Simulation summary

Q: What does PBE give for t-hafnium(IV) oxide?
A: The calculated min. direct gap is 4.912 eV.
In the lab, HfO2 (monoclinic, P21/c) shows a smallest direct gap of 5.61 eV (powder, 300 K, diffuse reflectance).

Q: What does HSE06 give for ordered In0.2Ga0.8As (Imm2) (biaxial ε_∥ = -1%, (001) plane)?
A: The calculated VBM–CBM gap is 0.8 eV.
When In0.2Ga0.8As (alloy, F-43m) is measured, the band gap is 1.13 eV (film, 300 K, direct, epitaxial single crystal on (100) GaAs, n = 1e17 to 1e18 cm-3, electroreflectance).

Q: What does revTPSS give for an ultrathin sheet of SnYSbTe4 (remark: doubtful)?
A: The E_vac − E_CBM is 5.3 eV.

Q: What does PW91 give for h-boron nitride (P63/mmc)?
A: The calculated min. direct gap is 3.544 eV.
Experimentally, BN (hexagonal (h-BN), P63/mmc) has a smallest direct gap of 6.4 eV (film, 300 K, photocurrent spectroscopy).